First-principles data

Compound & Symmetry & System & Theory & Result & experiment \\
\hline
Mg2Zn3SSe4 & R3m & - & LDA+U & atomic volume 22.1 Å^3/atom & - \\
Ir5Ru & P4/mmm & - & rSCAN & average DOS within approximately ±0.2 eV of the Fermi level 0.909 states/eV per atom & - \\
GaScRb$_{2}$Br$_{6}$ & R$\bar{3}$ & - & vdW-DF3-opt1 & calculated E$_{gap}$ 2.36 eV & - \\
AuAgCl$_{4}$ & C2/c & ε$_{biax}$ = -2% in the (001) plane & HSE06+D3(BJ) & atomic volume 23.7 Å^3/atom & unstrained AuAgCl4 (C2/c): volume = 24.88 Å³/atom (diffraction) \\
GaAlP$_{2}$Te$_{6}$Se$_{2}$ & P1 & - & r²SCAN+D3(BJ)-ATM & hole conductivity effective mass (directional harmonic mean) 0.540 m0 & - \\
Cr3Si-type Mo$_{3}$Si & - & - & WC & average DOS within approximately ±0.2 eV of the Fermi level 0.496 states/eV per atom & - \\
Ba$_{4}$H$_{4}$At$_{3}$Cl & I4mm & - & PBEsol & lowest Γ-point phonon frequency excluding acoustic modes (imaginary reported as negative) 45.19 cm-1; relative permittivity ε$_{r}$ (electronic contribution, averaged over directions) 4.847; zero-frequency electronic refractive index (directional average) 2.201; linear birefringence (e-ray index minus o-ray index) 0.005 & - \\
Ni$_{6}$Pt$_{2}$Fe$_{2}$CuMn & I4mm & - & r2SCAN & formation energy -0.10 eV atom⁻¹ & - \\